Task: estimate the DFT-r2SCAN result for the (110) face of magnesium beryllium selenide (MgBeSe2) [I-42d, #122] (6.0 Å film).
Answer: ionization potential (IP) 6.1 eV

Q: What does TM give for neutral interstitial oxygen (O_i) in tantalum tungsten molybdenum nitride (TaW3MoN5) [P3m1, #156] (40-atom cell, from the pure elements) (remark: doubtful: it includes the strain energy of another functional's geometry)?
A: The E_f is 4.0 eV.

Task: estimate the PET-OMat-S (machine-learned potential) result for CdHg2STe2 [Cmc21, #36] (remark: without LO-TO splitting).
Answer: ω_max(Γ) 245 cm-1

Q: What does MACE-MPA-0+D3(BJ) (machine-learned potential) give for delafossite AgAlO2 [R-3m, #166]?
A: The cell volume per atom is 11 A^3/atom.
Measurements on AgAlO2 (P63/mmc) find a volume of 11.09 Å³/atom (diffraction).

Q: What does DFT-r2SCAN give for intermetallic Nb2Au(100) surface [P4/nmm, #129] (10.1 Å film)?
A: The density of electronic states g(E) within roughly 0.2 eV on either side of the Fermi level is 0.889 states/eV per atom.

Task: estimate the EV93 result for intermetallic CsK2Au2(100) surface [Cmc21, #36] (10.3 Å film).
Answer: density of electronic states g(E) within roughly 0.2 eV on either side of the Fermi level 0.524 states/eV per atom

Q: What does DFT-HSE06 give for a silver dopant on a titanium site (Ag_Ti) in beta-Ti3Au [Pm-3n, #223] (1 in 24)?
A: The substitution energy E_sub is 1.3 eV.

Task: estimate the r2SCAN+SOC result for a neutral calcium-on-barium antisite defect (Ca_Ba) in intermetallic BaCaIrGa [R3m, #160] (28-atom cell, from the pure elements) (remark: doubtful: it includes the strain energy of another functional's geometry).
Answer: E_f -0.1 eV